Computed values

[r2SCAN] GaB3P3Sb (Cm): density = 4.330 g/cm³, mean distance to the nearest neighbour = 2.040 Å, lattice constant a = 13.07 Å, lattice constant b = 3.451 Å, lattice constant c = 6.067 Å, β of the conventional cell = 117.4 °
[PBEsol] monoclinic ordered In0.5Al0.5S (C2/c, No. 15) (remark: without LO-TO splitting): highest zone-center phonon = 493 cm-1
[HSE06] monoclinic Sr2CdPAs (P21/m, No. 11): density = 4.572 g/cm³, mean distance to the nearest neighbour = 2.798 Å, lattice constant a = 7.089 Å, lattice constant b = 4.470 Å, lattice constant c = 9.055 Å, β of the conventional cell = 94.81 °
[SCAN] cubic Cs2TlGaCl6 (Fm-3m, No. 225): volume = 31.1 Å³/atom
[AM05] Ga3AlPAs3 (P3m1), -1% biaxial strain in the (0001) plane: energy relative to the unstrained cell = 2.532 meV/atom, mean in-plane stress, positive in tension = -1.762 GPa
[rigid-ion Morse (force field)] ilmenite-type ZnSiO3, uniaxial strain ∥ [1-100]: -2.25%, transverse dimensions constant: energy relative to the unstrained cell = 5.902 meV/atom, uniaxial stress, positive in tension = -9.620 GPa
[HSE06] orthorhombic Ga2O3 (Pbcn, No. 60) (remark: without LO-TO splitting): highest zone-center phonon = 741 cm-1 [measured: Ga2O3 (beta (monoclinic), C2/m): highest zone-centre phonon = 766.2 cm⁻¹ (single crystal, Raman spectroscopy)]
[r2SCAN] polar orthorhombic HfO2 (Pca21, No. 29), ε_[100] = -0.5%, uniaxial: energy relative to the unstrained cell = 0.287 meV/atom, uniaxial stress, positive in tension = -1.671 GPa